Computed values

r2SCAN+U run on GeO2 (#87), no spin finished: E_form = -1.85 eV atom⁻¹; vs lab value: GeO2 (P3121): formation enthalpy = -550 kJ/mol, or -1.9 eV/atom (298 K, thermochemical tables)
r2SCAN, quasi-harmonic to first order run on Ca2Al3O6 (#217) finished: r2SCAN-calculated average linear thermal expansivity at T = 300 K = 3.8 10⁻⁶/K, linear thermal expansivity α averaged from 300 K to 1000 K using the r2SCAN meta-GGA = 5.5 10⁻⁶/K, thermodynamic Gruneisen parameter γth at T = 300 K from the r2SCAN meta-GGA = 0.34, r2SCAN thermal pressure coefficient at 300 K = 0.59 MPa/K
DFT-r2SCAN run on LiSiON (Pca21) finished: compression modulus = 112 GPa
perturbation theory (r2SCAN) run on CuZnAuSiTe4 (#82), temperature: 300, bands: hse06, carriers: electrons, doping: 19 finished: electronic contribution to the dielectric constant as entered in AMSET = 12.4
DFT-HSE06 run on Ba6PtTi2O11 (#71) finished: computed energy gap = 2.94 eV
an optimally tuned hybrid (PBE-based) run on wurtz-stannite Cu2CdSiS4 finished: tuned short-range Fock exchange fraction α = 25.5 %, Wannier function spread (tuning orbital) = 3.96 Å²
DFT-PBEsol run on AlO(OH) (R3m) finished: cell volume per atom = 7.8 Å3/atom; vs lab value: AlO(OH) (Pnma): volume = 7.38 Å³/atom (diffraction)
DFT-HSE06 run on Ti4Ge3SiO16 (#111) finished: computed Eg^SOC = 3.86 eV, mass density = 4.50 g/cm³, E_compound − E_competing phases = 83 meV/atom
r2SCAN+rVV10 run on LiBiGeS4 (#126) finished: magnetic moment per atom = 0.00 μB/atom
DFT-r2SCAN run on CsGaOF2 (#57), (100) facet finished: surface energy per unit area = 0.24 J/m2
DFT-HSE06 run on Rb2ZnGeTe4 (#15) finished: computed minimum direct band gap = 1.23 eV, computed Eg^SOC = 1.08 eV
DFT-r2SCAN run on ScNi2B2C (I4/mmm) finished: magnetic moment per atom = 0.00 μB/atom
DFT-r2SCAN run on Pt2MoO4 (#13) finished: cell volume per atom = 12.4 Å3/atom
r2SCAN+U run on SrCaV4O8 (#5) finished: E_form = -2.76 eV atom⁻¹
DFT-r2SCAN run on NaCaTi3NbV2Co6Sb8 (#6) finished: mass density = 6.80 g/cm³, atomization energy per atom = 4.21 eV atom⁻¹, density of states at the Fermi level = 0.09 per eV per atom
perturbation theory (r2SCAN) run on TlAlO3 (#194), temperature: 300, bands: hse06, carriers: electrons, doping: 19 finished: electronic contribution to the dielectric constant as entered in AMSET = 4.6
DFT-r2SCAN run on LiRu8N (#156) finished: magnetic moment per atom = 0.00 μB/atom
r2SCAN+rVV10 run on Ge5As4P25 (#1) finished: shear modulus μ = 39 GPa, Young's modulus = 93 GPa
r2SCAN+rVV10 run on TlSe-type InGaSe2, (100) facet (remark: perhaps lowered by a distortion) finished: surface energy per unit area = 0.32 J/m2
r2SCAN+rVV10 run on 1T-GeI2 finished: magnetic moment per atom = 0.00 μB/atom
DFT-r2SCAN run on HoNiZnSi2 (#119) finished: cell volume per atom = 15.5 Å3/atom
DFT-PBEsol run on LiPt2Al4 (R-3m) finished: shear modulus μ = 55 GPa, Young's modulus = 144 GPa
DFT-r2SCAN run on VWP4 (#8) finished: magnetic moment per atom = 0.10 μB/atom
Meep, on r2SCAN with the gap of HSE06 run on MgZn3Be4Te8 (#81) finished: efficiency η of a metalens zone (λ = 633 nm) = 75 %
optB86b-vdW run on LaAuO (#166) finished: E_form = -2.25 eV atom⁻¹
DFT-r2SCAN run on MgRu2Ir3 (P4/mmm) finished: cell volume per atom = 14.3 Å3/atom
DFT-r2SCAN run on Li2CuTaSe4 (#111) finished: mass density = 4.30 g/cm³, E_compound − E_competing phases = 1 meV/atom, atomization energy per atom = 4.13 eV atom⁻¹
DFT-r2SCAN run on Y2Si3O3N4 melilite, (201) facet finished: surface energy per unit area = 1.80 J/m2
DFT-r2SCAN run on Pd2AgZn (#123), (110) facet finished: surface energy per unit area = 1.35 J/m2
HSE06+D3 run on Ge6Sb3As (#160) finished: cell volume per atom = 24.6 Å3/atom
an optimally tuned hybrid (PBE-based, with a spin-orbit correction) run on GaTaO4 (#30) finished: computed direct–fundamental bandgap difference (optimally tuned hybrid functional) = 0.17 eV
DFT-r2SCAN run on Sr3AgHBrF3 (#59), (001) facet finished: surface energy per unit area = 0.08 J/m2